Calculated properties

PBE+D3(BJ) gives ordered SnS0.6Se1.4 in #8 ((010) plane strained biaxially by +1.6%) a volume per atom of 25 A^3/atom. DFT-r2SCAN gives Nb6As5P in #5 a volume per atom of 17 A^3/atom. vdW-DF-cx predicts that Al10MoNb in #149 has a volume per atom of 16 A^3/atom. DFT-r2SCAN gives Al2LuLaO6 in #164 a volume per atom of 12 A^3/atom. DFT-PBEsol predicts that BaSn2P2 in I4/mmm has a volume per atom of 27 A^3/atom. MACE-MPA-0 (machine-learned potential) gives hexagonal close-packed Ir ((11-20) plane strained biaxially by -1.5%) a volume per atom of 14 A^3/atom. Experiment gives unstrained Ir (Fm-3m) a volume of 14.15 Å³/atom (diffraction). PET-OMat-S (machine-learned potential) gives ordered Ba0.5Ca0.5NbO3 in #123 ((001) plane strained biaxially by -3%) a volume per atom of 13 A^3/atom. rigid-ion Morse (force field) predicts that ordered Sn0.5Ge0.5O2 in #65 (+3% strain applied along the [001] axis) has a volume per atom of 11 A^3/atom. GFN1-xTB (tight binding) predicts that ZrSi4GeN8 in I-4 (-1.6% biaxial strain in the (001) plane) has a volume per atom of 11 A^3/atom. PBEsol+D3 predicts that wurtzite ZnS in #186 ((10-10) plane strained biaxially by -0.75%) has a volume per atom of 19 A^3/atom. Experiment gives unstrained ZnS (P63mc) a volume of 19.81 Å³/atom (diffraction). DFT (LDA) gives ordered GaTe0.25Se0.25S0.5 in #156 a volume per atom of 23 A^3/atom. DFT-PBEsol gives Sn4Ag3 in #38 a volume per atom of 22 A^3/atom. DFT-PBEsol gives RbLaAsCl in R3m a volume per atom of 33 A^3/atom. WC gives TlSe-type In0.5Ga0.5Se a volume per atom of 24 A^3/atom. DFT-PBE predicts that Sn3STe2 in #164 has a volume per atom of 30 A^3/atom. EAM (force field) predicts that CuNi3Co4 in #47 has a volume per atom of 11 A^3/atom.